DFT-PBE gives NiAg in R-3m (+2% (11-20) biaxial strain) a lattice constant a of 2.772 Å, a lattice constant c of 13.48 Å, a density of 9.417 g/cm³, a mean distance to the nearest neighbour of 2.700 Å, a shortest distance from Ag to its first shell of neighbours of 2.700 Å and a longest distance from Ag to its first shell of neighbours of 2.772 Å.
optB88-vdW predicts that CdZnSe2 in P-3m1 has a computed band gap of 0.80 eV. Experiment gives CdZnSe2 (alloy, F-43m) a band gap of 2.1 eV (experimental value quoted from Adachi's 2009 compilation).
DFT-HSE06 gives KEuHfWO6 in F-43m a largest spin moment on one atom of 6.866 μB.
DFT-PBEsol predicts that hexagonal K3Sb (remark: doubtful) has a hole mass (harmonic mean over directions) of 1.332 m_e.
GW (G0W0@PBE) predicts that rock-salt SrTe has a computed band gap of 2.79 eV. Experiment gives SrTe (Fm-3m) a smallest direct gap of 3.6 eV (optical spectroscopy).
DFT-HSE06 predicts that SiSn in Pmma (-1.2% (100) biaxial strain) has a computed band gap of 0.16 eV.
rVV10 gives Re2S3Se in P3m1 a formation energy of -0.28 eV per atom.
SevenNet-l3i5 (machine-learned potential) predicts that AuSn2In2 in C222 has a formation energy of -0.11 eV per atom.
PET-OMat-S (machine-learned potential) predicts that SnGe3 in P-4m2 has a formation energy of 0.04 eV per atom.
DFT-PBEsol predicts that Pt2Ir2GeSi3 in Pm has a formation energy of -0.71 eV per atom.
SevenNet-0 (machine-learned potential) gives NaIrSi3 in I4mm (remark: doubtful: it relaxed to a cell whose proportions differ from the given one's by over 8%) a formation energy of -0.36 eV per atom.
DFT-PBEsol gives MnZn4S5 in P3m1 (-2.4% (11-20) biaxial strain) (remark: doubtful: the gap is so narrow that the bands may be inverted) a hole mass (harmonic mean over directions) of 0.681 m_e.
SevenNet-l3i5 (machine-learned potential) predicts that CoCuIn2 in P4/mmm (remark: not the ground state; doubtful: it relaxed to a cell whose proportions differ from the given one's by over 8%) has a volume of 16.5 Å³ per atom.
DFT (LDA) gives α-WO3 in P4/nmm (-3% (001) biaxial strain) a volume of 13.2 Å³ per atom. In the lab, unstrained WO3 (P4/nmm) shows a volume of 13.83 Å³/atom (diffraction).
DFT-PBE gives a freestanding sheet of WS2 an electron affinity of 3.90 eV.
DFT-PBEsol predicts that ZrTaCN in P3m1 (-1% (0001) biaxial strain) has a density of states within about 0.2 eV of the Fermi level of 0.230 states/eV per atom and a mean Fermi velocity of 5.375 10⁵ m/s.